DFT results

Crystal & Symmetry & System & experiment & Method & Remark & Result \\
\hline
ZrPd2Sb & P63/mmc & neutral Sb-on-Pd antisite, 32-atom cell & - & DFT-r2SCAN & - & density of states within about 0.4 eV of the Fermi energy 0.415 states/eV per atom \\
trigonal Ge$_{2}$BiInTe$_{5}$ & P3m1, trigonal & neutral Te vacancy (V$_\text{Te}$) (site 4 of 5), 36-atom supercell & - & DFT-HSE06 & - & density of states within about 0.4 eV of the Fermi energy 0.231 states/eV per atom \\
TaWSe3Te & P-6m2 & neutral Ta vacancy, 36-atom cell & - & DFT-HSE06 & - & density of states within about 0.4 eV of the Fermi energy 0.237 states/eV per atom \\
monoclinic TaNbMoP$_{3}$ & Cm, monoclinic & neutral Ta on the Mo site (Ta$_\text{Mo}$), 36-atom supercell & - & DFT-r2SCAN & - & density of states within about 0.4 eV of the Fermi energy 0.338 states/eV per atom \\
orthorhombic Cs$_{3}$H$_{2}$F & Immm, orthorhombic & Ba substitutional on Cs (Ba$_\text{Cs}$) (site 2 of 2), 1/27 substitution & - & DFT-r2SCAN & doubtful & substitution energy 0.14 eV \\
AsSeCl & P21/m & - & - & MACE-MPA-0+D3(BJ) (machine-learned potential) & - & modulus of rigidity (Hill average) 8.45 GPa; VRH Young's modulus 22.30 GPa; Poisson's ratio (Voigt–Reuss–Hill average) 0.319 \\
monoclinic ordered In$_{0.6}$Al$_{0.4}$P$_{0.6}$Sb$_{0.4}$ & Cm, monoclinic & Ge substitutional on P (Ge$_\text{P}$) (site 3 of 3), 1/9 substitution & - & DFT-PBEsol & - & calculated largest gap near E$_{F}$ 0.385 eV; calculated gap between the highest occupied and lowest unoccupied levels 0.000 eV \\
rhombohedral NiO & R$\bar{3}$m, rhombohedral & - & band gap = 4.0 eV (powder, O K-edge x-ray emission and absorption), ordered moment = 1.8 μB (NaCl type, rhombohedrally distorted, for Ni) & HSE06+SOC & - & calculated largest gap near E$_{F}$ 4.862 eV; calculated gap between the highest occupied and lowest unoccupied levels 4.862 eV; maximum spin magnetic moment on a single atom 1.602 Bohr magnetons; largest single-atom μ$_{orb}$ (magnitude) 0.159 Bohr magnetons \\
tetragonal MnFe$_{2}$CoNi$_{2}$ & P4mm, tetragonal & - & - & DFT-PBEsol & - & calculated E$_{gap}$ 0.00 eV \\
trigonal CaMg$_{5}$P$_{4}$ & P$\bar{3}$m1, trigonal & - & - & BEEF-vdW & - & average electron effective mass 0.44 m₀ \\
rhombohedral Cd$_{3}$Zn$_{4}$Se$_{7}$ & R3, rhombohedral & In substitutional on Cd (In$_\text{Cd}$), 1/6 substitution & - & DFT-PBEsol & - & substitution energy 1.03 eV \\
triclinic MgCd$_{2}$Sn$_{3}$O$_{6}$ & P1, triclinic & S substitutional on O (S$_\text{O}$) (next to 2 Cd and 2 Sn), 1/12 substitution & - & TPSSh & - & calculated largest gap near E$_{F}$ 2.338 eV; calculated gap between the highest occupied and lowest unoccupied levels 2.338 eV \\
orthorhombic Y$_{2}$CuO$_{4}$ & Cmce, orthorhombic & Lu substitutional on Y (Lu$_\text{Y}$), 1/8 substitution & - & DFT-r2SCAN & - & lattice parameter a 11.73 Å; unit cell dimension b 5.442 Å; c 5.439 Å; ⟨d$_{NN}$⟩ (dopant site, 6-fold coordination) 2.259 Å; relative change in mean atomic volume -0.433 % \\
SrCaAg & C2/m & - & - & PET-OMat-S (machine-learned potential) & - & compression modulus 22 GPa \\
tetragonal Fe$_{13}$CoIr$_{2}$ & P4/mmm, tetragonal & - & - & DFT-PBEsol & - & Poisson's ratio (Voigt–Reuss–Hill average) 0.295; speed of sound (longitudinal, polycrystalline) 5.640 km s⁻¹; polycrystalline shear wave velocity 3.040 km s⁻¹; Debye temperature Θ$_{D}$ from the average sound velocity 446.7 K \\
tetragonal FeAlO$_{4}$ & I4$_{1}$md, tetragonal & - & - & DFT-PBEsol & not the ground state & lowest optical-branch frequency at the BZ center (negative for an imaginary mode) 133.1 cm⁻¹ \\
tetragonal MgSc$_{2}$Al$_{9}$ & P4/mmm, tetragonal & neutral Al on the Mg site (Al$_\text{Mg}$), 48 atoms per supercell, pure elements as reference & - & PET-MAD-S 1.6 (machine-learned potential) & - & energy of formation 0.10 eV \\
orthorhombic Mg$_{2}$InPN$_{4}$ & Pmn2$_{1}$, orthorhombic & Ge substitutional on In (Ge$_\text{In}$), 1/8 substitution & - & DFT-PBEsol & - & substitution energy 1.00 eV \\
rhombohedral TiTa$_{4}$ & R$\bar{3}$m, rhombohedral & Nb substitutional on Ti (Nb$_\text{Ti}$), 1/7 substitution & - & DFT-r2SCAN & - & density of states within about 0.4 eV of the Fermi energy 1.399 states/eV per atom \\
In4P2AsSb & I-42m & Si substituting for As, 1 in 4 & - & DFT-PBEsol & - & substitution energy 1.29 eV \\
cubic Rh$_{2}$NiAl & Fm$\bar{3}$m, cubic & - & - & DFT-r2SCAN & - & formation energy per atom -0.57 eV atom⁻¹ \\
CuInSTe & Cc & - & - & DFT-HSE06 & - & calculated E$_{g}$^dir 1.111 eV \\
orthorhombic Cd$_{2}$ZnSe$_{3}$(010) surface & Imm2, orthorhombic & slab thickness = 6.3 Å & bulk Cd2ZnSe3 (alloy, P63mc): band gap = 1.99 eV (295 K, photoluminescence) & DFT-HSE06 & - & calculated E$_{gap}$ 2.35 eV \\
rhombohedral ordered BaMg$_{1.5}$Zn$_{0.5}$ & R$\bar{3}$m, rhombohedral & neutral O interstitial (O$_\text{i}$), 24 atoms per supercell, pure elements as reference & - & DFT-r2SCAN & - & energy of formation -4.92 eV \\
rhombohedral MgIr$_{2}$Zn$_{6}$(11$\bar{2}$0) surface & R$\bar{3}$m, rhombohedral & slab thickness = 10.9 Å & - & PET-OMat-S (machine-learned potential) & - & E$_{surf}$ 0.94 J m⁻² \\
Mn6SiGe3 & R3m & - & - & SCAN+rVV10 & doubtful: it includes the strain energy of another functional's geometry & formation energy referenced to the R$\bar{3}$m phases of Mn$_{3}$Ge$_{2}$ and Mn$_{3}$Si$_{2}$ -2.235 meV/atom \\
tetragonal CdGeN$_{2}$(110) surface & I$\bar{4}$2d, tetragonal & slab thickness = 3.5 Å & - & vdW-DF-C09 & - & electron affinity 3.99 eV \\
rhombohedral Ca$_{2}$BiSb(11$\bar{2}$0) surface & R3m, rhombohedral & slab thickness = 9.8 Å & - & DFT-r2SCAN & - & VBM depth below vacuum 3.91 eV \\
Y2OIBr & C2/m & - & - & r2SCAN+D3(BJ) & - & calculated E$_{gap}$ 0.17 eV \\
orthorhombic Fe$_{3}$O$_{4}$ & Amm2, orthorhombic & Zr substitutional on Fe (Zr$_\text{Fe}$) (site 1 of 2), 1/18 substitution & - & r2SCAN+rVV10 & - & substitution energy -5.98 eV \\
trigonal Nb$_{4}$W$_{2}$Mo$_{3}$ & P$\bar{3}$m1, trigonal & Sc substitutional on Nb (Sc$_\text{Nb}$) (14-fold site), 1/16 substitution & - & DFT-r2SCAN & - & lattice parameter a 4.553 Å; c 8.365 Å; ⟨d$_{NN}$⟩ (dopant site, 14-fold coordination) 2.998 Å; relative change in mean atomic volume 0.295 % \\
cubic PdAl$_{2}$ & Fm$\bar{3}$m, cubic & Li substitutional on Pd (Li$_\text{Pd}$), 1/8 substitution & - & DFT-r2SCAN & - & lattice parameter a 5.909 Å; ⟨d$_{NN}$⟩ (dopant site, 8-fold coordination) 2.599 Å; relative change in mean atomic volume 0.325 % \\